{"compound": "Li4YSbO6", "space_group": "C2", "method": "PBEsol", "orientationally averaged effective hole mass (harmonic average) [mₑ]": 1.681}
{"compound": "In2Ga3As5", "space_group": "R3m", "method": "LDA", "ΔEf [eV/atom]": -0.25}
{"compound": "HgCdSeTe", "space_group": "R3m", "system": "biaxially strained by +3% in the (0001) plane", "method": "PBE+D3(BJ)", "volume per atom [Å³ per atom]": 33.4}
{"compound": "Al2GaAs3", "space_group": "P3m1", "system": "+1.6% uniaxial deformation along [1-100], cell otherwise fixed", "method": "PBEsol", "lowest Γ-point phonon frequency excluding acoustic modes (imaginary reported as negative) [cm⁻¹]": 60.14}
{"compound": "α-alane (AlH3)", "system": "biaxially strained by -0.8% in the (0001) plane", "method": "PBEsol", "strain-induced change in total energy [meV/atom]": 0.448, "average in-plane stress (tensile positive) [GPa]": -0.627}
{"compound": "Ca2Ge", "space_group": "P63/mmc", "method": "MACE-MPA-0 (machine-learned potential)", "volume per atom [Å³ per atom]": 26.9, "lab value": "Ca2Ge (P63mc): volume 31.39 Å³/atom (diffraction)"}
{"compound": "Al3CuHf2", "space_group": "Cm", "system": "biaxially strained by -2% in the (001) plane", "method": "PBEsol", "longest Al bond length in the first coordination shell [Å]": 2.960, "strain perpendicular to the (001) plane [%]": 1.486}
{"compound": "zinc-blende AlP", "space_group": "F-43m", "system": "on the lattice of GaP", "method": "PBE", "static dielectric constant κ": 10.4, "lab value": "unstrained AlP (F-43m): static permittivity 9.8 (compilation)"}
{"compound": "MoWTe4", "space_group": "P-3m1", "system": "ε_biax = +1.5% in the (0001) plane, all other strains zero", "method": "rev-vdW-DF2", "remark": "doubtful", "strain-induced change in total energy [meV/atom]": 5.280}
{"compound": "rutile hafnia", "space_group": "P42/mnm", "system": "biaxially strained by -1.5% in the (001) plane", "method": "PBE", "strain-induced change in total energy [meV/atom]": 6.725, "average in-plane stress (tensile positive) [GPa]": -5.549}
{"compound": "Si2CGe", "space_group": "R3m", "system": "-0.75% uniaxial strain along [11-20]", "method": "PET-OMat-S (machine-learned potential)", "volume per atom [Å³ per atom]": 15.3}
{"compound": "CaBaSb4", "space_group": "Pm", "system": "biaxially strained by +0.8% in the (001) plane", "method": "PBEsol", "remark": "doubtful", "density of electronic states g(E) within roughly 0.2 eV on either side of the Fermi level [states/eV per atom]": 0.258}
{"compound": "SnTiSe4", "space_group": "P-3m1", "method": "rev-vdW-DF2", "remark": "doubtful", "density of electronic states g(E) within roughly 0.2 eV on either side of the Fermi level [states/eV per atom]": 0.206}
{"compound": "CaSrGe", "space_group": "Pnma", "system": "fixed SrCaSn cell", "method": "PBE", "average distance from each atom to its closest neighbor [Å]": 3.260, "Ge-site bond length averaged over the 9 nearest neighbours [Å]": 3.461}
{"compound": "AlScLa2O6", "space_group": "P4/mmm", "method": "PBEsol", "orientationally averaged effective hole mass (harmonic average) [mₑ]": 0.754}
{"compound": "GaAlN2", "space_group": "P3m1", "method": "PBE", "volume per atom [Å³ per atom]": 11.2}